DFT results

MgMnGe (P-62m) | r2SCAN | largest local moment 3.70 μ_B | saturation magnetisation μ_0M_s 0.00 T | magnitude of the spin polarisation P at the Fermi energy 0.00 % | energy of the lowest non-ferromagnetic order relative to the ferromagnetic state -131 meV per magnetic atom; vs expt.: MgMnGe (P4/nmm): ordered moment 2.9 μB (powder, for Mn, 2 K, neutron diffraction)
Sc$_2$Co$_{21}$B$_6$ (Fm$\bar{3}$m) | r2SCAN | largest local moment 2.13 μ_B | saturation magnetisation μ_0M_s 1.16 T | magnitude of the spin polarisation P at the Fermi energy 57 % | energy of the lowest non-ferromagnetic order relative to the ferromagnetic state 25 meV per magnetic atom
V$_2$Ni$_9$Cu (P4/mmm) | r2SCAN | largest local moment 0.31 μ_B | saturation magnetisation μ_0M_s 0.04 T | magnitude of the spin polarisation P at the Fermi energy 53 % | energy of the lowest non-ferromagnetic order relative to the ferromagnetic state 6 meV per magnetic atom
Li4MnFe3(BO3)4 (P1) | r2SCAN | largest local moment 4.05 μ_B | saturation magnetisation μ_0M_s 0.00 T | energy of the lowest non-ferromagnetic order relative to the ferromagnetic state -5 meV per magnetic atom
HfMnAl (Amm2) | r2SCAN | largest local moment 3.19 μ_B | saturation magnetisation μ_0M_s 0.24 T | magnitude of the spin polarisation P at the Fermi energy 2 % | energy of the lowest non-ferromagnetic order relative to the ferromagnetic state -17 meV per magnetic atom
MnAsO$_3$ (Pnma) | r²SCAN+U | largest local moment 4.10 μ_B | saturation magnetisation μ_0M_s 0.00 T | energy of the lowest non-ferromagnetic order relative to the ferromagnetic state -6 meV per magnetic atom
Ba$_3$Ti$_4$O$_9$ (C2) | r²SCAN+U | largest local moment 0.65 μ_B | saturation magnetisation μ_0M_s 0.00 T | energy of the lowest non-ferromagnetic order relative to the ferromagnetic state -2 meV per magnetic atom
Nb$_5$V (C2/m) | r2SCAN | largest local moment 1.50 μ_B | saturation magnetisation μ_0M_s 0.00 T | magnitude of the spin polarisation P at the Fermi energy 0.00 % | energy of the lowest non-ferromagnetic order relative to the ferromagnetic state -50 meV per magnetic atom